Calculated properties

When YCrO3 (yttrium orthochromite) (space group R-3c) (in the unit cell of LaCrO3) is calculated with PBEsol+DMFT, the calculated band gap is 2.60 eV. We ran DFT-r2SCAN on wolframite-type magnesium molybdate (-1.2% biaxial strain parallel to (001)) and found that its energy relative to the unstrained cell is 2.536 meV/atom and its mean in-plane stress, positive in tension is -3.173 GPa. When KLiTe (space group Pnma) is calculated with DFT-HSE06, the calculated smallest direct gap is 3.333 eV. When AgCaSb (space group F-43m) is calculated with TASK, the hole mass (harmonic mean over directions) is 0.114 m_e. Experiment gives AgCaSb (Pnma) a hole mass of 0.5 m_e (polycrystal, 323 K, Seebeck and Hall data). When Ni3Ta (space group P63/mmc) is calculated with DFT (LDA), the density of states within about 0.2 eV of the Fermi level is 0.513 states/eV per atom. We ran PET-OMat-S+D3(BJ) (machine-learned potential) on CuSScSe (space group P3m1) and found that its bulk modulus is 88 GPa. When Ag2AlInMgSr (space group C2/m) is calculated with DFT-PBEsol, the volume is 23.0 Å³/atom. When BaO3Sm2 (space group P-3m1) is calculated with MACE-MPA-0 (machine-learned potential), the formation energy is -2.81 eV/atom. When InPd2Sr (space group R-3m) is calculated with MACE-MPA-0 (machine-learned potential), the elastic constant C44 is 16.18 GPa, the Poisson's ratio (Hill average) is 0.280, the longitudinal speed of sound in a polycrystal is 3.301 km/s, the transverse speed of sound in a polycrystal is 1.825 km/s and the elastic Debye temperature is 208.3 K. When Ge3O2Se4 (space group P1) (+2.4% biaxial strain parallel to (010)) is calculated with DFT-r2SCAN, the lowest optical phonon at the zone centre (negative if imaginary) is 47.62 cm⁻¹, the mean electronic relative permittivity is 6.280 and the long-wavelength refractive index (mean over directions) is 2.506. We ran DFT-PBEsol on MgZnSi2P4 (space group I-4) and found that its volume is 19.7 Å³/atom. We ran SevenNet-l3i5 (machine-learned potential) on rutile SnO2 (space group P42/mnm) (+1% biaxial strain in the (100) plane) and found that its volume is 12.7 Å³/atom. Experiment gives unstrained SnO2 (P42/mnm) a volume of 11.91 Å³/atom (diffraction). When Ba2GeO6Ti (space group Fm-3m) is calculated with DFT-r2SCAN, the lowest optical phonon at the zone centre (negative if imaginary) is 145.1 cm⁻¹. When Ag2GeS2Te (space group Imm2) is calculated with revPBE0, the calculated band gap is 1.67 eV. When BeS (space group P42/mnm) is calculated with TM, the volume is 14.8 Å³/atom. We ran DFT-PBEsol on GeHf2O8Sn (space group Cmm2) (remark: without LO-TO splitting) and found that its highest zone-center phonon frequency is 780 cm-1. When Cu6PdPt (space group P4/mmm) is calculated with DFT-r2SCAN, the phonon-limited resistivity at 300 K is 3.3 μΩ cm. We ran EAM (force field) on PtAg3 (space group Pm-3m) and found that its lowest optical phonon at the zone centre (negative if imaginary) is 103.0 cm⁻¹. When CsPN2 (space group Fd-3m) is calculated with DFT-PBEsol, the volume is 13.7 Å³/atom. When CaPd2Sb (space group R-3m) is calculated with DFT-PBEsol, the density of states within about 0.2 eV of the Fermi level is 0.427 states/eV per atom, the mean Fermi velocity is 6.427 10⁵ m/s, the shear modulus (Hill average) is 30.56 GPa, the Young's modulus (Hill average) is 77.90 GPa, the elastic constant C11 is 174.6 GPa and the elastic constant C12 is 74.81 GPa. When NaGaO2 (sodium metagallate) (space group I-42d) is calculated with DFT-PBEsol, the static dielectric constant is 7.6. We ran AM05 on AlB8Hf2Ta (space group P6/mmm) (in the unit cell of TaNb2AlB8) and found that its density of states within about 0.4 eV of the Fermi level is 0.164 states/eV per atom. We ran evGW0@r²SCAN on Cu2ZnSiS4 (CZSiS) (space group Pmn21) (+0.75% [001] uniaxial strain) and found that its calculated band gap is 2.45 eV. When unstrained Cu2ZnSiS4 (orthorhombic, wurtzite-derived, Pmn21) is measured, the band gap is 3.25 eV. We ran PET-OMat-S (machine-learned potential) on BaPb2S3 (space group P-3m1) and found that its shear modulus (Hill average) is 25.99 GPa, its Young's modulus (Hill average) is 65.84 GPa, its elastic constant C11 is 79.68 GPa, its elastic constant C12 is 26.71 GPa, its elastic constant C13 is 35.47 GPa and its elastic constant C33 is 68.66 GPa.